* NbCo2Pt (P4/mmm), on the lattice of NbCo2Ni: DFT-r2SCAN magnetic moment 0.2 μB per atom
* orthorhombic Fe7Co (Immm, no. 71), +0.5% biaxial strain parallel to (001): MEAM (force field) volume 12 Å³ per atom
* monoclinic HfZr2SiO8 (C2/m, no. 12), -2% uniaxial strain parallel to [100]: HSE06@PBE theoretical smallest direct gap 4.529 eV
* cubic AuMn (Pm-3m, no. 221): DFT (LDA) (remark: not the ground state) magnetic moment 1.9 μB per atom
* orthorhombic Pb3Si5 (Amm2, no. 38): DFT (LDA) theoretical band gap 0.0 eV
* cubic InCl (Pm-3m, no. 221): DFT-PBEsol volume 26 Å³ per atom; vs lab value: InCl (P213): volume = 29.56 Å³/atom (diffraction)
* orthorhombic NbW2MoSi8 (Cmmm, no. 65), +3% biaxial strain parallel to (100): DFT-r2SCAN (remark: doubtful: the average over energy may be far from the value at the Fermi level itself, and can even change the other way) density of states within about 0.4 eV of the Fermi level 0.235 states/eV per atom
* sederholmite (NiSe), -2% biaxial strain parallel to (0001): DFT-PBE density of states within about 0.2 eV of the Fermi level 0.655 states/eV per atom, energy relative to the unstrained cell 7.236 meV/atom, mean in-plane stress, positive in tension -3.884 GPa